formula  symmetry  system  theory  remark  theoretical energy band gap [eV]  experiment
Cl<sub>2</sub>HgO<sub>2</sub>Pb<sub>2</sub>  C2/m  +2.4% biaxial strain in the (010) plane  LDA  -  2.1  -
MgBi2O4  C2/m  -  HSE06  -  2.8  -
AsFe<sub>3</sub>  P6<sub>3</sub>/mmc  spins parallel  PBEsol+SOC  -  0.0  -
CuPtSr<sub>2</sub>  P6<sub>3</sub>/mmc  +3% biaxial strain in the (0001) plane, other dimensions held  HSE06  -  0.0  -
zirconium triselenide  P2<sub>1</sub>/m  +2% biaxial strain in the (001) plane  r²SCAN-L  -  0.8  unstrained ZrSe3 (ZrSe3 type, P21/m): optical gap 1.25 eV
Cu<sub>4</sub>GeSe<sub>8</sub>SnZn<sub>2</sub>  C2  at 1.5 GPa  HSE06  -  1.1  -
F<sub>6</sub>LiRbSn  P312  -  r²SCANh  -  7.6  -
CuGaSeTe  R3m  -  HSE06+D3(BJ)  -  0.0  CuGaSeTe (I-42d): band gap 1.5 eV (film, optical transmittance and reflectance)
Pb2CoNbO6  Fm-3m  -  PBEsol  doubtful: two programs disagree under PBEsol  0.6  -
CH6F6N3Sb  R-3m  -  HISS  -  5.7  -
Br<sub>2</sub>O<sub>2</sub>PbSn  P4mm  -  HSE06  -  0.0  -
GaIn<sub>5</sub>P<sub>4</sub>Sb<sub>2</sub>  Pmm2  +1.6% biaxial strain in the (010) plane, other dimensions held  M06-HF  -  4.8  -
O<sub>3</sub>ScSr  Pm-3m  -  r²SCAN+SOC  -  0.0  -
Pt<sub>3</sub>Ta  Pmmn  -  LDA  -  0.0  -
CoHf<sub>6</sub>Se<sub>2</sub>  P-62m  +2.4% uniaxial strain along [1-100]  HSE06  -  0.0  -
BiCu<sub>2</sub>ScSe<sub>4</sub>  Fmm2  -  ωB97X  -  5.3  -
CdS<sub>2</sub>Se<sub>4</sub>Zn<sub>5</sub>  P1  -  HSE06  -  2.5  -
IrRhTa<sub>6</sub>  Pm-3  -  HISS+SOC  -  0.0  -
MgSe<sub>2</sub>Te<sub>4</sub>Zn<sub>5</sub>  P3m1  +2.4% biaxial strain in the (0001) plane, other dimensions held  DD-RSH-CAM  -  1.9  -
Co<sub>2</sub>PdPt  P3m1  -  PBEsol  -  0.0  -
Au<sub>2</sub>Li<sub>2</sub>SSe  C2/m  +1% biaxial strain in the (010) plane  PBE0  -  2.7  -
CuInSe<sub>3</sub>SnTe  P1  -2.4% uniaxial strain along [010]  PBEsol  doubtful: the gap is so narrow that the bands may be crossed or inverted  0.1  -
In<sub>3</sub>Pd<sub>4</sub>  R-3  +1.5% uniaxial strain along [1-100]  PBEsol  -  0.0  -
C<sub>2</sub>H<sub>6</sub>N<sub>4</sub>Se<sub>2</sub>  P2<sub>1</sub>/c  at 3 GPa  rVV10  -  0.9  -
Gd2ScO2  I4/mmm  -  HSE06  -  0.0  -
CoNi4  I4/m  +3% shear strain between [110] and [001]  PBEsol+DMFT  -  0.0  -
BaRh3Ge2  P6/mmm  -  HSE12+SOC  -  0.0  -
C<sub>2</sub>H<sub>4</sub>S<sub>2</sub>  Pna2<sub>1</sub>  +0.75% shear strain between [010] and [100]  HSE06+D3  doubtful: the cell may not be fully relaxed  3.1  -
Co<sub>4</sub>GaSc<sub>5</sub>  P4/mmm  +2.4% uniaxial strain along [100], other dimensions held  r2SCAN  -  0.0  -
CdS<sub>2</sub>Se<sub>3</sub>Zn<sub>4</sub>  I-4m2  -  r2SCAN  -  1.8  -
Hg<sub>2</sub>Mg<sub>3</sub>S<sub>4</sub>Te  Imm2  -  WC  -  0.5  -
indium sulfide  Cc  -  LDA  -  1.5  In2S3 (I41/amd): band gap 2.1 eV